How well do first-principles methods describe FeSi4P4 (P1)?

### Band gap
| source | value | notes |
|---|---|---|
| r²SCAN+rVV10 | 1.28 eV | calculated |
| TASK | 1.38 eV | calculated |
| DFT-PBE | 0.97 eV | calculated |
| PBEsol+DMFT | 0.93 eV | calculated |
| WC | 0.95 eV | calculated |
| revTPSS | 1.08 eV | calculated |
| hybrid DFT (HSE06) | 1.85 eV | calculated |
| DFT (r2SCAN) | 1.29 eV | calculated |
| HSE12 | 2.04 eV | calculated |
| DFT (LDA) | 0.91 eV | calculated |
| MGGAC | 1.58 eV | calculated |
| DFT-PBEsol | 0.94 eV | calculated |
| DD-r²SCANH | 1.75 eV | calculated |
| measured | 1.18 eV | powder, diffuse reflectance |

### Direct gap
| source | value | notes |
|---|---|---|
| DFT-PBE | 1.25 eV | calculated |
| DFT (r2SCAN) | 1.50 eV | calculated |
| r²SCAN+rVV10 | 1.49 eV | calculated |
| hybrid DFT (HSE06) | 2.10 eV | calculated |
| measured | 1.29 eV | smallest direct gap, powder, diffuse reflectance |